Calculated properties

Ca2LaNbO6 [R3] (at 4 GPa) was studied in DFT-PBEsol, where its εs equals 20.0. Experiment gives Ca2LaNbO6 (P21/c) at ambient pressure a static permittivity of 20.6 (ceramic, at 9.4 GHz). ZrAuCl6 [#2] ((010) in-plane biaxial strain of -3%) was studied in rVV10, where its average volume per atom equals 24.6 Å^3/atom. NbTaAl6 [P4/mmm] was studied in vdW-DF-C09 (remark: doubtful: the average over energy may be far from the value at the Fermi level itself, and can even change the other way), where its electronic density of states near the Fermi level (within about 0.2 eV) equals 0.142 states/eV per atom. ZnHg3S4 [I-42m] was studied in DFT-r2SCAN, where its wavenumber of the lowest-lying optical phonon at the Brillouin zone centre (negative if imaginary) equals 25.49 cm^-1. SrCuPb [#109] was studied in DFT-r2SCAN, where its wavenumber of the lowest-lying optical phonon at the Brillouin zone centre (negative if imaginary) equals 48.13 cm^-1. Within MACE-MPA-0+D3(BJ) (machine-learned potential), Al3VO4Cl4 [#42] (lattice fixed to that of Sc3VO4Cl4) is found to have a wavenumber of the lowest-lying optical phonon at the Brillouin zone centre (negative if imaginary) of 74.27 cm^-1. Sr2HfZrO6 [#8] was studied in SevenNet-0 (machine-learned potential), where its GH equals 42.61 GPa, its Young's modulus (Voigt–Reuss–Hill average) equals 112.4 GPa, its Γ-point frequency of the computational cell's topmost phonon branch equals 637.5 cm^-1, its energy of mixing ΔE_mix (reference states: SrZrO3 and SrHfO3, both in space group C2/m) equals -0.081 meV/atom, its νH equals 0.319 and its aggregate compressional wave velocity VP equals 5.287 km s⁻¹. Within DFT (LDA), B2 ScIr [Pm-3m] is found to have an average volume per atom of 15.8 Å^3/atom. Measurements on it find a volume of 16.48 Å³/atom (diffraction). Within DFT-HSE06, monoclinic NiP2 [C2/c] (+1.5% biaxial strain in the (010) plane) (remark: doubtful: the k-points may have missed a band edge, or a crossing of bands) is found to have a computed minimum vertical band gap of 1.403 eV. Measurements on unstrained NiP2 (monoclinic, C2/c) find a band gap of 0.5 eV (polycrystal, thermal gap, extrapolated to 0 K, resistivity versus temperature). hcp Au [#194] (uniaxial strain ε = -1% along [11-20]) was studied in DFT-r2SCAN, where its crystal density equals 18.68 g/cc, its mean nearest-neighbour distance equals 2.857 Å, its min. Au–1NN distance equals 2.857 Å and its maximum distance from Au to its first-shell neighbors equals 2.955 Å. In experiments on unstrained Au (native gold, Fm-3m), the density is 19.3 g/cm³. MgYNO [Pmc21] (on the lattice of MgLaNO) was studied in DFT-HSE06, where its mean nearest-neighbour distance equals 2.163 Å and its average of the 4 shortest interatomic distances from the Y site equals 2.284 Å. Sc3PtZn2 [P-3m1] was studied in DFT-HSE06, where its formation energy equals -0.77 eV per atom. Zn5STe4 [#160] was studied in DFT-HSE06 (remark: doubtful: it includes the strain energy of another functional's geometry), where its formation energy equals -0.64 eV per atom. RbTlSe [#160] was studied in DFT (LDA), where its formation energy equals -0.72 eV per atom. Within DFT-HSE06, gamma'-MoC (8 GPa) is found to have a wavenumber of the lowest-lying optical phonon at the Brillouin zone centre (negative if imaginary) of 160.9 cm^-1. BaPt [#166] was studied in DFT-PBEsol (remark: without LO-TO splitting), where its maximum zone-center phonon frequency (no LO-TO splitting) equals 152 cm^-1. ZrIr2 [#65] was studied in DFT-PBEsol, where its computed electronic band gap equals 0.00 eV. As measured, ZrIr2 (Fd-3m) has a band gap of 0 eV (a metal, no gap). Within DFT-PBEsol, Sr2LaFeO6 [#225] (remark: not the ground state) is found to have a wavenumber of the lowest-lying optical phonon at the Brillouin zone centre (negative if imaginary) of -162.7 cm^-1. Within DD-PBE0, NaHgInBr6 [#149] is found to have a computed minimum vertical band gap of 3.969 eV. CrCo5 [P-62m] was studied in PBEsol+SOC (remark: doubtful), where its electronic density of states near the Fermi level (within about 0.2 eV) equals 1.081 states/eV per atom, its maximum site-projected spin moment equals 1.244 Bohr magnetons and its maximum absolute m_orb over all atomic sites equals 0.042 Bohr magnetons. Sc2O2Se [#164] was studied in MS-PBEl, where its hole effective mass (harmonic mean over directions) equals 0.521 m_0. Within DFT-r2SCAN, BaGa2SeSTe2 [#40] is found to have a Γ-point frequency of the computational cell's topmost phonon branch of 338.1 cm^-1 and an energy of mixing ΔE_mix (reference states: BaGa2Se2Te2 and BaGa2S2Te2, both in space group Cccm) of 0.923 meV/atom. BSeCl [#38] was studied in HSE06+D3, where its average volume per atom equals 26.3 Å^3/atom. LiC2O2 [#12] ((010) in-plane biaxial strain of +1%) was studied in DFT-PBEsol, where its strain energy per atom equals 0.656 meV/atom and its average of the two in-plane principal stresses (tension taken as positive) equals 0.933 GPa.